monoclinic Ca1 N4 Si2 Sr1 [Pc] | r2SCAN meta-GGA | average volume per atom 13.0 Å^3/atom
TiTa2Co4RuB2 [P4/mbm] | r2SCAN meta-GGA | average volume per atom 11.7 Å^3/atom
CsCl-type LaHg | DFT (PBEsol) | average volume per atom 28.3 Å^3/atom [measured: volume = 28.25 Å³/atom (diffraction)]
rhombohedral Cl9 Rb3 Th2 [R-3c] | r2SCAN+rVV10 | average volume per atom 30.4 Å^3/atom
Tl2SnTe2 [P1], no spin | r2SCAN+rVV10 | average volume per atom 33.2 Å^3/atom
triclinic I5 Mn1 Ti1 [P-1] | r2SCAN+U+rVV10 | average volume per atom 35.4 Å^3/atom
NpNiB4 [P4/mmm] | r2SCAN meta-GGA | average volume per atom 10.0 Å^3/atom
cubic Ag1 F6 K1 Ni2 [Fm-3m] | r2SCAN+U | average volume per atom 12.6 Å^3/atom
HfFe2Si2 [Pbcm], no spin | DFT (PBE) | average volume per atom 13.1 Å^3/atom
monoclinic Mn3 O10 S2 [P2_1/c] | r2SCAN meta-GGA | average volume per atom 12.0 Å^3/atom
orthorhombic Cr2 O3 [Pccn] | r2SCAN+U | average volume per atom 9.7 Å^3/atom [measured: Cr2 O3 (R-3c): volume = 9.66 Å³/atom (diffraction)]
orthorhombic In3 Pb3 Y2 [Pmmm] | r2SCAN meta-GGA | average volume per atom 26.7 Å^3/atom